With r2SCAN+rVV10, we obtain for Na4MnNp3Se8 in #166 a closest Mn–Se contact distance of 2.81 Å, a closest Np–Se contact distance of 2.89 Å and a closest Na–Se contact distance of 2.98 Å. Calculations on NaClO4·H2O in #15 with DFT (r2SCAN) yield an elastic modulus c46 of 1.1 GPa. With r2SCAN+U, we obtain for anapaite (Ca2Fe(PO4)2·4H2O) an atomic volume of 9 Å^3/atom. Measurements on Ca2Fe(PO4)2·4H2O (P-1) find a volume of 9.40 Å³/atom (diffraction). Calculations on YCu2Sn2 in P4/nmm with DFT (r2SCAN) yield a plasma frequency of 4.72 eV, an rms electron group velocity at EF of 7.13 ×10⁵ m/s, a product of electrical resistivity ρ and carrier mean free path λ of 16.5 ×10⁻¹⁶ Ω m², a smallest principal plasma frequency of 4.08 eV, a largest principal plasma frequency of 5.01 eV and an electrical resistivity times electron mean free path (ρ·λ) for transport along the best axis of 15.0 ×10⁻¹⁶ Ω m².